{"formula": "rock-salt InSe", "sg": "Fm-3m", "xc": "r2SCAN meta-GGA", "E_f [eV per atom]": -0.55, "experiment": "InSe (phase not stated): formation enthalpy -118 kJ/mol (powder, 298.15 K, uncertainty 13 kJ/mol, auxiliary data not documented, oxygen combustion calorimetry)"}
{"formula": "MgYO2F", "sg": "R3m", "xc": "r2SCAN meta-GGA", "magnetization M [μB/atom]": 0.00}
{"formula": "TaW4H", "sg": "Cmcm", "xc": "Meep, on r²SCAN+D4", "wire grid polarizer contrast ratio at 248 nm [dB]": 38.1, "optical transmission through the wire-grid polarizer (WGP) at 248 nm [%]": 45}
{"formula": "aluminum antimonide", "sg": "Cm", "xc": "r²SCAN+rVV10", "volume per atom [Å^3/atom]": 30.0, "experiment": "AlSb (F-43m): volume 28.86 Å³/atom (diffraction)"}